Task: estimate the GW (G₀W₀@PBE) result for Mo₂SSe₂Te (P3m1).
Answer: computed energy gap 0.9 eV

Task: estimate the LDA result for BaSrTi₂O₆ (P4/mmm) (+0.75% biaxial strain in the (001) plane).
Answer: a 5.571 Å, unit-cell parameter c 3.885 Å, ρ_calc 5.739 g/cm^3, ⟨dNN⟩ 2.118 Å, smallest first-neighbour distance of strontium 2.742 Å and longest Sr bond length in the first coordination shell 2.785 Å

Q: What does PBE give for ZrNbC₂ (P4/mmm)?
A: The ρ_calc is 7.182 g/cm^3, the ⟨dNN⟩ is 2.287 Å, the a is 3.244 Å, the unit-cell parameter c is 4.573 Å and the average of the 6 shortest interatomic distances from the Zr site is 2.291 Å.

Task: estimate the PBE result for calcite-type MgCO₃.
Answer: lowest zone-centre optic mode frequency (negative when imaginary) 202.8 cm-1, orientationally averaged electronic relative permittivity εr,∞ 2.740, polarization-averaged long-wavelength refractive index 1.655 and Δn (ne − no) -0.194
Measurements on it find a refractive index of 1.65 (magnesite, orientation-averaged, visible, relative to air) and a size of the birefringence of 0.202 (magnesite, single crystal, at 589 nm).

Q: What does vdW-DF-C09 give for Ruddlesden-Popper Ba₂SnO₄ (-3.6% biaxial strain in the (001) plane)?
A: The atomic volume is 16 Å3/atom.
When unstrained Ba2SnO4 (I4/mmm) is measured, the volume is 16.17 Å³/atom (diffraction).

Q: What does LDA give for InGa₂AlP₄ (R3m) (remark: doubtful: it includes the strain energy of another functional's geometry)?
A: The E_f is -0.4 eV/atom.

Task: estimate the rev-vdW-DF2 result for Bi₂CoAlO₆ (Pmm2) (-1.6% biaxial strain in the (001) plane) (remark: not the ground state).
Answer: a 3.622 Å, unit-cell edge length b 7.264 Å, unit-cell parameter c 4.769 Å, ρ_calc 7.938 g/cm^3, ⟨dNN⟩ 1.924 Å and smallest first-neighbour distance of bismuth 2.274 Å

Q: What does GLLB-SC give for Pb₂HfTiO₆ (I4/m)?
A: The computed energy gap is 3.9 eV.